DFT results

Task: estimate the rigid-ion Morse (force field) result for Ti2SiGeO8 (Imm2) (-3% biaxial strain in the (001) plane, other dimensions held).
Answer: energy relative to the unstrained cell 33.40 meV/atom and mean in-plane stress, positive in tension -20.14 GPa

Q: What does Stillinger-Weber (force field) give for trigonal Cd4Zn2SSe5 (P3m1, trigonal) (-1.5% biaxial strain in the (0001) plane, other dimensions held)?
A: The energy relative to the unstrained cell is 5.499 meV/atom and the mean in-plane stress, positive in tension is -2.368 GPa.

Q: What does PBEsol give for monoclinic ordered AlP0.75Sb0.25 (Cm, monoclinic) (+1.2% shear strain between [010] and [001])?
A: The energy relative to the unstrained cell is 0.440 meV/atom and the shear stress is 0.523 GPa.

Q: What does PBEsol give for orthorhombic Pb2SnS2Se (Imm2, orthorhombic) (+1.5% biaxial strain in the (001) plane)?
A: The energy relative to the unstrained cell is 3.623 meV/atom and the mean in-plane stress, positive in tension is 1.465 GPa.

Task: estimate the r²SCAN result for cubic K2TaCl6 (Fm-3m, cubic) (+2% uniaxial strain along [110]).
Answer: density of states within about 0.2 eV of the Fermi level 0.846 states/eV per atom, energy relative to the unstrained cell 0.614 meV/atom and uniaxial stress, positive in tension 0.403 GPa

Q: What does PBEsol give for V2RuFe (P4/mmm) (-0.8% biaxial strain in the (100) plane)?
A: The density of states within about 0.2 eV of the Fermi level is 1.240 states/eV per atom, the spin polarisation near the Fermi level is 43.76 %, the largest spin moment on one atom is 1.239 μB, the energy relative to the unstrained cell is 1.779 meV/atom and the mean in-plane stress, positive in tension is -2.651 GPa.

Task: estimate the PBEsol result for GaAlAs2 (Cm) (-1% biaxial strain in the (001) plane).
Answer: volume 22.7 Å³/atom

Q: What does RPBE give for orthorhombic In7NP3As3 (Imm2, orthorhombic) (+1.5% biaxial strain in the (001) plane) (remark: doubtful: so small a gap may close between the k-points)?
A: The theoretical band gap is 0.07 eV.

Q: What does PET-OMAD-S (machine-learned potential) give for orthorhombic tridymite (SiO2) (C2221, orthorhombic) (-2% biaxial strain in the (001) plane) (remark: without LO-TO splitting)?
A: The highest zone-center phonon is 1235 cm-1.
Experimentally, unstrained SiO2 (P42/mnm) has a highest zone-centre phonon of 966.2 cm⁻¹ (Raman).

Q: What does PBEsol give for In3Al5N8 (P3m1) (+3% uniaxial strain along [0001])?
A: The volume is 12.5 Å³/atom.

Task: estimate the HSE06@PBE result for trigonal Ga4Te2SeS (P3m1, trigonal).
Answer: theoretical smallest direct gap 0.899 eV

Task: estimate the PBE+D3(BJ) result for orthorhombic Al3B3N4P2 (Amm2, orthorhombic).
Answer: formation energy -0.30 eV/atom